Computed values

We ran r²SCAN+rVV10 shifted to the HSE06 gap on rhombohedral YGaSe2 in R-3m, no. 166 and found that its refractive index n (λ → ∞) is 2.93, its high-frequency relative permittivity is 8.57, its refractive index n (λ = 589 nm) is 3.31, its static electronic birefringence is 0.113, its double refraction for 589 nm light is 0.194 and its direct-transition absorption onset at α = 1 × 10⁴ cm⁻¹ is 2.31 eV. When tetragonal Pd9Au2Bi in P4/mmm, no. 123 is calculated with r2SCAN, the average partial charge on palladium by Bader partitioning is -0.05 e, the average partial charge on gold by Bader partitioning is -0.16 e and the average partial charge on bismuth by Bader partitioning is 0.73 e. When triclinic AgZn3InS5 in P1, no. 1 is calculated with GW (G0W0 from r²SCAN), the theoretical energy gap is 2.60 eV. We ran r²SCAN+rVV10 on Y4SiSb2 in I-42d and found that its mean Bader atomic volume of yttrium is 17.6 Å3, its mean Bader atomic volume of silicon is 35.6 Å3 and its mean Bader atomic volume of antimony is 39.8 Å3. We ran r2SCAN on Yb2Au in Pnma and found that its σ_abs/V for a small spherical nanoparticle in water at λ = 400–700 nm is 24 μm²/μm³ and its σ_abs/V for a small spherical nanoparticle in water at λ = 700–1350 nm is 6.4 μm²/μm³. We ran HSE06 on tetragonal K2(N3)Br in P4/mbm, no. 127 and found that its theoretical E_g (direct) is 5.06 eV and its theoretical electronic band gap E_g with SOC included is 5.07 eV. When monoclinic C22H14Cl2F4N6O2Zn in C2, no. 5 is calculated with r²SCAN+rVV10 shifted to the HSE06 gap, the direct-transition absorption onset at α = 1 × 10⁴ cm⁻¹ is 3.33 eV, the theoretical absorption edge offset above E_g is 0.03 eV, the direct-transition absorption onset at α = 10 × 10⁴ cm⁻¹ is 3.57 eV, the direct absorption coefficient at 589 nm is 0.00 per μm and the ideal solar cell efficiency η (thickness L = 0.5 μm, direct absorption) is 2.0 %. When tetragonal La2Ce2H9 in I4/mmm, no. 139 is calculated with r2SCAN, the V_zz(La) is 3.14 ×10²¹ V/m², the electric field gradient asymmetry η at the lanthanum nucleus is 0.01, the magnitude of e²qQ/h at the La site is 15.7 MHz and the highest La NQR frequency is 3.36 MHz. When BaP10 in Cmc21 is calculated with r2SCAN, the occupation n_5p per Ba atom is 6.0, the normalized first moment of the occupied Ba 5p projected density of states about the VBM is -13.11 eV, the occupation n_3p per P atom is 3.4 and the normalized first moment of the occupied P 3p projected density of states about the VBM is -3.68 eV. We ran r2SCAN on orthorhombic In2Ga4Al in Cmmm, no. 65 and found that its ρ_calc is 6.32 g/cc. We ran r2SCAN on orthorhombic TaRu in Cmmm, no. 65 and found that its volume per atom is 15.7 Å3/atom. In experiments on TaRu (P4/mmm), the volume is 15.37 Å³/atom (diffraction). We ran r2SCAN on orthorhombic ZrTi2Sn in Cmcm, no. 63 and found that its ΔE_f is -0.41 eV atom⁻¹. We ran r2SCAN on trigonal Sr3YFe2O9 in P-3m1, no. 164 and found that its site-averaged Fe spin moment (incl. induced contributions) is 3.48 μB. When La3Y7 in C2/m is calculated with r2SCAN, the bulk modulus is 32 GPa. We ran r²SCAN+U shifted to the HSE06 gap on hexagonal KUO2(CO3) in P63/mmc, no. 194 and found that its real part of the refractive index at 589 nm with the electric field perpendicular to c is 1.69 and its RI at 589 nm (along c) is 1.81. When rhombohedral HfV2MoO6 in R3, no. 146 is calculated with r²SCAN+U, the bulk-to-shear modulus ratio is 2.84, the speed of longitudinal sound waves is 6.44 km/s, the sound velocity v_T (shear mode) is 3.15 km/s, the Debye-averaged speed of sound is 3.54 km/s, the θ_D is 468 K and the lower limit of lattice thermal conductivity is 1.4 W/(m K).